Calculated properties

Formula & Space group & Functional & Result & experiment \\
\hline
Nd$_3$AuO & Cmcm, orthorhombic & Boltzmann equation in r2SCAN & relative coherence contribution to the lattice thermal conductivity at 300 K (BTE, r2SCAN) 6.95 %; average phonon linewidth-to-frequency ratio at 300 K from the Boltzmann transport equation with r2SCAN 2.65 % & - \\
Ag$_2$ZnSnTe$_4$ & I-4, tetragonal & Boltzmann equation in r2SCAN & relative coherence contribution to the lattice thermal conductivity at 300 K (BTE, r2SCAN) 4.71 %; ratio of largest to smallest principal lattice thermal conductivity at 300 K from the phonon Boltzmann equation at the r²SCAN level 1.02; lowest directional κ$_L$ at 300 K (r2SCAN) 1.66 W/m·K; average phonon linewidth-to-frequency ratio at 300 K from the Boltzmann transport equation with r2SCAN 3.85 %; BTE-calculated mean phonon thermal conductivity κ$_{ph}$ at 300 K using the r²SCAN functional 1.69 W/m·K & - \\
BaCuScTe$_3$ & Cmcm, orthorhombic & Boltzmann equation in r2SCAN+rVV10 & relative coherence contribution to the lattice thermal conductivity at 300 K (BTE, r2SCAN) 7.33 %; ratio of largest to smallest principal lattice thermal conductivity at 300 K from the phonon Boltzmann equation at the r²SCAN level 2.40; κ$_{lat}$ along the lowest-conductivity axis (T = 300 K, BTE, r²SCAN) 1.21 W/m·K; average phonon linewidth-to-frequency ratio at 300 K from the Boltzmann transport equation with r2SCAN 2.67 %; BTE-calculated mean phonon thermal conductivity κ$_{ph}$ at 300 K using the r²SCAN functional 1.93 W/m·K & - \\
aluminum selenide (Al$_2$Se$_3$) & Cc, monoclinic & Boltzmann equation in r2SCAN & relative coherence contribution to the lattice thermal conductivity at 300 K (BTE, r2SCAN) 1.59 %; ratio of largest to smallest principal lattice thermal conductivity at 300 K from the phonon Boltzmann equation at the r²SCAN level 1.65; κ$_{lat}$ along the lowest-conductivity axis (T = 300 K, BTE, r²SCAN) 4.20 W/m·K; average phonon linewidth-to-frequency ratio at 300 K from the Boltzmann transport equation with r2SCAN 0.95 %; BTE-calculated mean phonon thermal conductivity κ$_{ph}$ at 300 K using the r²SCAN functional 5.19 W/m·K; r2SCAN orientationally averaged lattice thermal conductivity κ$_{lat}$ for 20 nm grains at 300 K 1.64 W/m·K & - \\
AgCuIn$_2$Se$_4$ & I-4, tetragonal & Boltzmann equation in r2SCAN+rVV10 & relative coherence contribution to the lattice thermal conductivity at 300 K (BTE, r2SCAN) 6.07 %; κ$_{lat}$ anisotropy (most conductive over least conductive direction) at T = 300 K in r2SCAN with a dispersion correction 1.15; κ$_{lat}$ along the lowest-conductivity axis (T = 300 K, r2SCAN+rVV10) 1.65 W/m·K; mean relative phonon linewidth at 300 K (dispersion-corrected r2SCAN) 4.2 %; BTE-calculated mean phonon thermal conductivity κ$_{ph}$ at 300 K using the r²SCAN functional 1.81 W/m·K & - \\
Sr-åkermanite (strontium magnesium disilicate) & - & Boltzmann equation in r2SCAN & relative coherence contribution to the lattice thermal conductivity at 300 K (BTE, r2SCAN) 17.08 %; ratio of largest to smallest principal lattice thermal conductivity at 300 K from the phonon Boltzmann equation at the r²SCAN level 1.41; lowest directional κ$_L$ at 300 K (r2SCAN) 2.24 W/m·K; average phonon linewidth-to-frequency ratio at 300 K from the Boltzmann transport equation with r2SCAN 2.94 %; BTE-calculated mean phonon thermal conductivity κ$_{ph}$ at 300 K using the r²SCAN functional 2.86 W/m·K & - \\
Na2ZnSiO4 & Pc & Boltzmann equation in r2SCAN & relative coherence contribution to the lattice thermal conductivity at 300 K (BTE, r2SCAN) 6.81 %; ratio of largest to smallest principal lattice thermal conductivity at 300 K from the phonon Boltzmann equation at the r²SCAN level 1.56; κ$_{lat}$ along the lowest-conductivity axis (T = 300 K, BTE, r²SCAN) 4.21 W/m·K; average phonon linewidth-to-frequency ratio at 300 K from the Boltzmann transport equation with r2SCAN 2.56 %; κ$_l$,avg at T = 300 K (r²SCAN) 5.28 W/m·K & - \\
BeGeAsP & Cc, monoclinic & Boltzmann equation in r2SCAN & relative coherence contribution to the lattice thermal conductivity at 300 K (BTE, r2SCAN) 0.00 %; r2SCAN anisotropy ratio (max/min) of the lattice thermal conductivity κ$_L$ at 300 K 1.09; lowest directional κ$_L$ at 300 K (r2SCAN) 46.02 W/m·K; mean relative phonon linewidth at 300 K (r2SCAN) 0.3 %; BTE-calculated mean phonon thermal conductivity κ$_{ph}$ at 300 K using the r²SCAN functional 47.64 W/m·K & - \\
AlSiCN & P3m1, trigonal & Boltzmann equation in r2SCAN+rVV10 & relative coherence contribution to the lattice thermal conductivity at 300 K (BTE, r2SCAN) 0.02 %; ratio of largest to smallest principal lattice thermal conductivity at 300 K from the phonon Boltzmann equation at the r²SCAN level 1.45; κ$_{lat}$ along the lowest-conductivity axis (T = 300 K, BTE, r²SCAN) 237.84 W/m·K; average phonon linewidth-to-frequency ratio at 300 K from the Boltzmann transport equation with r2SCAN 0.18 %; BTE-calculated mean phonon thermal conductivity κ$_{ph}$ at 300 K using the r²SCAN functional 309.40 W/m·K & - \\
Lu2WO6 & P2/c & Boltzmann equation in r2SCAN & relative coherence contribution to the lattice thermal conductivity at 300 K (BTE, r2SCAN) 10.00 %; ratio of largest to smallest principal lattice thermal conductivity at 300 K from the phonon Boltzmann equation at the r²SCAN level 1.30; lowest directional κ$_L$ at 300 K (r2SCAN) 4.38 W/m·K; average phonon linewidth-to-frequency ratio at 300 K from the Boltzmann transport equation with r2SCAN 2.00 %; BTE-calculated mean phonon thermal conductivity κ$_{ph}$ at 300 K using the r²SCAN functional 5.10 W/m·K & - \\
SmZnPO & R-3m, rhombohedral & Boltzmann equation in r2SCAN & relative coherence contribution to the lattice thermal conductivity at 300 K (BTE, r2SCAN) 1.59 %; ratio of largest to smallest principal lattice thermal conductivity at 300 K from the phonon Boltzmann equation at the r²SCAN level 1.84; κ$_{lat}$ along the lowest-conductivity axis (T = 300 K, BTE, r²SCAN) 5.81 W/m·K; average phonon linewidth-to-frequency ratio at 300 K from the Boltzmann transport equation with r2SCAN 1.78 %; BTE-calculated mean phonon thermal conductivity κ$_{ph}$ at 300 K using the r²SCAN functional 9.08 W/m·K; r2SCAN orientationally averaged lattice thermal conductivity κ$_{lat}$ for 20 nm grains at 300 K 2.8 W/m·K & - \\
Ba$_3$P$_{14}$ & P2$_1$/c, monoclinic & Boltzmann equation in r2SCAN & relative coherence contribution to the lattice thermal conductivity at 300 K (BTE, r2SCAN) 18.19 %; ratio of largest to smallest principal lattice thermal conductivity at 300 K from the phonon Boltzmann equation at the r²SCAN level 1.43; κ$_{lat}$ along the lowest-conductivity axis (T = 300 K, BTE, r²SCAN) 0.60 W/m·K; average phonon linewidth-to-frequency ratio at 300 K from the Boltzmann transport equation with r2SCAN 2.65 %; BTE-calculated mean phonon thermal conductivity κ$_{ph}$ at 300 K using the r²SCAN functional 0.71 W/m·K & - \\
La(CN$_2$)F & Cmcm, orthorhombic & Boltzmann equation in r2SCAN & relative coherence contribution to the lattice thermal conductivity at 300 K (BTE, r2SCAN) 10.53 %; ratio of largest to smallest principal lattice thermal conductivity at 300 K from the phonon Boltzmann equation at the r²SCAN level 1.17; κ$_{lat}$ along the lowest-conductivity axis (T = 300 K, BTE, r²SCAN) 2.73 W/m·K; average phonon linewidth-to-frequency ratio at 300 K from the Boltzmann transport equation with r2SCAN 3.29 %; BTE-calculated mean phonon thermal conductivity κ$_{ph}$ at 300 K using the r²SCAN functional 2.98 W/m·K; r2SCAN orientationally averaged lattice thermal conductivity κ$_{lat}$ for 20 nm grains at 300 K 1.8 W/m·K & - \\
Zn4BeS5 & I-4m2 & Boltzmann equation in r2SCAN & relative coherence contribution to the lattice thermal conductivity at 300 K (BTE, r2SCAN) 0.80 %; ratio of largest to smallest principal lattice thermal conductivity at 300 K from the phonon Boltzmann equation at the r²SCAN level 1.35; κ$_{lat}$ along the lowest-conductivity axis (T = 300 K, BTE, r²SCAN) 15.85 W/m·K; average phonon linewidth-to-frequency ratio at 300 K from the Boltzmann transport equation with r2SCAN 1.20 %; κ$_l$,avg at T = 300 K (r²SCAN) 19.53 W/m·K & - \\
Ba$_3$ZnO$_4$ & R-3c, rhombohedral & Boltzmann equation in r2SCAN+rVV10 & relative coherence contribution to the lattice thermal conductivity at 300 K (BTE, r2SCAN) 19.00 %; ratio of largest to smallest principal lattice thermal conductivity at 300 K from the phonon Boltzmann equation at the r²SCAN level 1.02; κ$_{lat}$ along the lowest-conductivity axis (T = 300 K, r2SCAN+rVV10) 2.20 W/m·K; average phonon linewidth-to-frequency ratio at 300 K from the Boltzmann transport equation with r2SCAN 4.20 %; BTE-calculated mean phonon thermal conductivity κ$_{ph}$ at 300 K using the r²SCAN functional 2.23 W/m·K & - \\
chalcopyrite copper gallium telluride & I-42d, tetragonal & Boltzmann equation in r2SCAN & relative coherence contribution to the lattice thermal conductivity at 300 K (BTE, r2SCAN) 1.25 %; ratio of largest to smallest principal lattice thermal conductivity at 300 K from the phonon Boltzmann equation at the r²SCAN level 1.00; κ$_{lat}$ along the lowest-conductivity axis (T = 300 K, BTE, r²SCAN) 11.81 W/m·K; average phonon linewidth-to-frequency ratio at 300 K from the Boltzmann transport equation with r2SCAN 1.01 %; κ$_l$,avg at T = 300 K (r²SCAN) 11.83 W/m·K & thermal conductivity = 0.064 W/(cm K) (chalcopyrite) \\
calcium antimonide (Ca$_3$Sb$_2$) & Ia-3, cubic & Boltzmann equation in r2SCAN & relative coherence contribution to the lattice thermal conductivity at 300 K (BTE, r2SCAN) 9.71 %; ratio of largest to smallest principal lattice thermal conductivity at 300 K from the phonon Boltzmann equation at the r²SCAN level 1.00; κ$_{lat}$ along the lowest-conductivity axis (T = 300 K, BTE, r²SCAN) 2.34 W/m·K; average phonon linewidth-to-frequency ratio at 300 K from the Boltzmann transport equation with r2SCAN 1.15 %; BTE-calculated mean phonon thermal conductivity κ$_{ph}$ at 300 K using the r²SCAN functional 2.34 W/m·K; r2SCAN orientationally averaged lattice thermal conductivity κ$_{lat}$ for 20 nm grains at 300 K 0.823 W/m·K & - \\
CdZnSeS & R3m, rhombohedral & Boltzmann equation in r2SCAN+rVV10 & relative coherence contribution to the lattice thermal conductivity at 300 K (BTE, r2SCAN) 1.00 %; ratio of largest to smallest principal lattice thermal conductivity at 300 K from the phonon Boltzmann equation at the r²SCAN level 1.19; κ$_{lat}$ along the lowest-conductivity axis (T = 300 K, BTE, r²SCAN) 8.50 W/m·K; average phonon linewidth-to-frequency ratio at 300 K from the Boltzmann transport equation with r2SCAN 1.20 %; average lattice thermal conductivity at 300 K (r2SCAN+rVV10) 9.5 W/m·K & - \\
AgZn$_2$AlS$_4$ & I-42m, tetragonal & Boltzmann equation in r2SCAN & relative coherence contribution to the lattice thermal conductivity at 300 K (BTE, r2SCAN) 2.00 %; ratio of largest to smallest principal lattice thermal conductivity at 300 K from the phonon Boltzmann equation at the r²SCAN level 1.34; κ$_{lat}$ along the lowest-conductivity axis (T = 300 K, BTE, r²SCAN) 3.49 W/m·K; average phonon linewidth-to-frequency ratio at 300 K from the Boltzmann transport equation with r2SCAN 2.00 %; κ$_l$,avg at T = 300 K (r²SCAN) 4.3 W/m·K & - \\
LuGaO$_3$ & P6$_3$cm, hexagonal & Boltzmann equation in r2SCAN & relative coherence contribution to the lattice thermal conductivity at 300 K (BTE, r2SCAN) 4.06 %; ratio of largest to smallest principal lattice thermal conductivity at 300 K from the phonon Boltzmann equation at the r²SCAN level 1.20; κ$_{lat}$ along the lowest-conductivity axis (T = 300 K, BTE, r²SCAN) 14.18 W/m·K; average phonon linewidth-to-frequency ratio at 300 K from the Boltzmann transport equation with r2SCAN 1.86 %; BTE-calculated mean phonon thermal conductivity κ$_{ph}$ at 300 K using the r²SCAN functional 15.13 W/m·K; r2SCAN orientationally averaged lattice thermal conductivity κ$_{lat}$ for 20 nm grains at 300 K 3.67 W/m·K & - \\
Ca2(O2)F2 & C2/m & Boltzmann equation in r2SCAN & relative coherence contribution to the lattice thermal conductivity at 300 K (BTE, r2SCAN) 4.34 %; ratio of largest to smallest principal lattice thermal conductivity at 300 K from the phonon Boltzmann equation at the r²SCAN level 1.27; κ$_{lat}$ along the lowest-conductivity axis (T = 300 K, BTE, r²SCAN) 8.25 W/m·K; average phonon linewidth-to-frequency ratio at 300 K from the Boltzmann transport equation with r2SCAN 1.89 %; κ$_l$,avg at T = 300 K (r²SCAN) 9.5 W/m·K & - \\
Ba$_2$ZnAs$_2$ & Ibam, orthorhombic & Boltzmann equation in r2SCAN+rVV10 & relative coherence contribution to the lattice thermal conductivity at 300 K (BTE, r2SCAN) 7.32 %; ratio of largest to smallest principal lattice thermal conductivity at 300 K from the phonon Boltzmann equation at the r²SCAN level 1.56; κ$_{lat}$ along the lowest-conductivity axis (T = 300 K, BTE, r²SCAN) 1.30 W/m·K; average phonon linewidth-to-frequency ratio at 300 K from the Boltzmann transport equation with r2SCAN 2.39 %; BTE-calculated mean phonon thermal conductivity κ$_{ph}$ at 300 K using the r²SCAN functional 1.63 W/m·K & - \\
ZnSnAsP & I2$_1$2$_1$2$_1$, orthorhombic & Boltzmann equation in r2SCAN+rVV10 & relative coherence contribution to the lattice thermal conductivity at 300 K (BTE, r2SCAN) 0.38 %; ratio of largest to smallest principal lattice thermal conductivity at 300 K from the phonon Boltzmann equation at the r²SCAN level 1.11; κ$_{lat}$ along the lowest-conductivity axis (T = 300 K, BTE, r²SCAN) 23.29 W/m·K; mean relative phonon linewidth at 300 K (dispersion-corrected r2SCAN) 0.9 %; BTE-calculated mean phonon thermal conductivity κ$_{ph}$ at 300 K using the r²SCAN functional 24.53 W/m·K & ZnSnAsP (alloy, I-42d): thermal conductivity = 2.3 W/(m K) (300 K, flash thermal diffusivity) \\
AgIn$_2$AsTe$_2$ & I-4m2, tetragonal & Boltzmann equation in r2SCAN+rVV10 & relative coherence contribution to the lattice thermal conductivity at 300 K (BTE, r2SCAN) 4.21 %; ratio of largest to smallest principal lattice thermal conductivity at 300 K from the phonon Boltzmann equation at the r²SCAN level 1.80; κ$_{lat}$ along the lowest-conductivity axis (T = 300 K, BTE, r²SCAN) 1.28 W/m·K; average phonon linewidth-to-frequency ratio at 300 K from the Boltzmann transport equation with r2SCAN 4.75 %; average lattice thermal conductivity at 300 K (r2SCAN+rVV10) 2 W/m·K & - \\